{"compound": "CuScSe2", "space_group": "P4/mmm", "method": "HSE", "density of states within about 0.2 eV of the Fermi level [states/eV per atom]": 0.226, "mean Fermi velocity [10⁵ m/s]": 5.180}
{"compound": "Ag5Cu3", "space_group": "P4/mmm", "method": "LDA", "density of states within about 0.2 eV of the Fermi level [states/eV per atom]": 0.281}
{"compound": "Ba4Hf3O10", "space_group": "I4/mmm", "system": "+0.75% shear strain between [100] and [001]", "method": "r²SCAN", "lowest optical phonon at the zone centre (negative if imaginary) [cm⁻¹]": 51.90}
{"compound": "Ca3Zr2TiN6", "space_group": "C2/m", "method": "r²SCAN", "formation energy [eV/atom]": -1.70}
{"compound": "LaMn2AlGaB", "space_group": "P4mm", "method": "MS-PBEl", "remark": "doubtful", "formation energy [eV/atom]": -0.37}
{"compound": "ZnGeO3", "space_group": "Amm2", "system": "+2.4% uniaxial strain parallel to [010]", "method": "PET-OMat-S+D3(BJ) (machine-learned potential)", "volume [Å³/atom]": 14.6}
{"compound": "Ba2GaO4", "space_group": "I4/mmm", "method": "AM05", "density of states within about 0.2 eV of the Fermi level [states/eV per atom]": 1.235}
{"compound": "Fr2BaSrF6", "space_group": "Fm-3m", "system": "biaxially strained by -1% in the (111) plane", "method": "HISS", "remark": "without LO-TO splitting", "highest zone-center phonon frequency [cm-1]": 433}
{"compound": "PtRhCuAl3", "space_group": "Pmm2", "system": "fixed PtAgCuAl3 cell", "method": "HSE", "calculated band gap [eV]": 0.00}
{"compound": "Ga3AlN4", "space_group": "Pm", "method": "HSE", "remark": "doubtful", "formation energy [eV/atom]": -0.79}
{"compound": "Ni2Ge", "space_group": "P63/mmc", "system": "-2% biaxial strain in the (0001) plane", "method": "PET-OMat-S (machine-learned potential)", "energy relative to the unstrained cell [meV/atom]": 12.12, "mean in-plane stress, positive in tension [GPa]": -8.417}
{"compound": "D022 WNi3", "method": "MS2", "remark": "doubtful: it includes the strain energy of another functional's geometry", "formation energy [eV/atom]": -0.04}
{"compound": "Pd2In3", "space_group": "P-3m1", "system": "biaxially strained by -0.8% in the (0001) plane", "method": "PET-OMat-S (machine-learned potential)", "lowest optical phonon at the zone centre (negative if imaginary) [cm⁻¹]": 78.45}
{"compound": "SiC3", "space_group": "P31m", "method": "LDA", "volume [Å³/atom]": 7.8}
{"compound": "PtGe2", "space_group": "Pnnm", "system": "+3.6% uniaxial strain parallel to [001]", "method": "HSE", "calculated band gap [eV]": 0.00, "expt.": "unstrained PtGe2 (Pnnm): band gap = 0 eV (metallic, no gap)"}
{"compound": "cubic CaSiO3 perovskite", "system": "+4.5% equibiaxial strain in (110), other strain components zero", "method": "HSE", "calculated smallest direct gap [eV]": 5.262, "energy relative to the unstrained cell [meV/atom]": 63.08, "mean in-plane stress, positive in tension [GPa]": 22.30}
{"compound": "WRe2S5Te", "space_group": "P3m1", "method": "rVV10", "lowest optical phonon at the zone centre (negative if imaginary) [cm⁻¹]": 16.59}
{"compound": "Sc6Sn2C", "space_group": "Fm-3m", "system": "fixed Sc6Sn2O cell", "method": "GGA-PBEsol", "electron-phonon coupling constant λ": 0.303, "electrons' mean free path at 300 K [nm]": 3.930}
{"compound": "Mn2OsSi", "space_group": "Pmmm", "system": "fixed Mn2FeSi cell", "method": "optB86b-vdW", "net magnetic moment [μB/atom]": 0.53}
{"compound": "1T-SnSe2", "space_group": "P-3m1", "system": "shear strain of +1.12% between the [11-20] and [0001] directions", "method": "optB88-vdW", "remark": "without LO-TO splitting", "highest zone-center phonon frequency [cm-1]": 226}
{"compound": "CsMgAuTe2", "space_group": "Cmme", "method": "GGA-PBEsol", "mean electron effective mass [m_e]": 0.35}
{"compound": "Sn7S2SeTe4", "space_group": "R3m", "method": "PET-MAD-S 1.6 (machine-learned potential)", "volume [Å³/atom]": 29.9}
{"compound": "TaPd", "space_group": "P4/nmm", "system": "+1.6% uniaxial strain parallel to [100]", "method": "BLYP", "density of states within about 0.2 eV of the Fermi level [states/eV per atom]": 0.703, "mean Fermi velocity [10⁵ m/s]": 3.822, "energy relative to the unstrained cell [meV/atom]": 0.973, "uniaxial stress, positive in tension [GPa]": 0.963}
{"compound": "NbMo2C", "space_group": "Cmcm", "system": "on the lattice of NbV2C", "method": "GGA-PBEsol", "density of states within about 0.2 eV of the Fermi level [states/eV per atom]": 0.534}
{"compound": "KGaSi", "space_group": "P-6m2", "method": "GAM", "volume [Å³/atom]": 28.2}
{"compound": "CaZn3SeTe3", "space_group": "R3m", "method": "GGA-PBEsol", "volume [Å³/atom]": 29.5}
{"compound": "VRh", "space_group": "Cmmm", "method": "GAM", "volume [Å³/atom]": 13.8, "expt.": "VRh (P4/mmm): volume = 13.58 Å³/atom (diffraction)"}
{"compound": "Mn3FeAu2C2", "space_group": "Pm", "method": "r²SCAN", "mean distance from Mn to its 3 nearest neighbours [Å]": 1.992, "mean distance from Fe to its 3 nearest neighbours [Å]": 1.946}
{"compound": "GaAlNAs", "space_group": "P3m1", "method": "GGA-PBEsol", "formation energy [eV/atom]": -0.37}
{"compound": "Ga3AlP3N", "space_group": "Pmm2", "method": "rVV10", "remark": "doubtful: it includes the strain energy of another functional's geometry", "formation energy [eV/atom]": -0.44}
{"compound": "YScAl2O6", "space_group": "R-3", "method": "r²SCAN", "formation energy [eV/atom]": -3.42}
{"compound": "Mg2Cd2STe3", "space_group": "Cm", "system": "-3.6% equibiaxial strain in (001), other strain components zero", "method": "PET-MAD-S 1.6 (machine-learned potential)", "energy relative to the unstrained cell [meV/atom]": 25.19, "mean in-plane stress, positive in tension [GPa]": -3.811}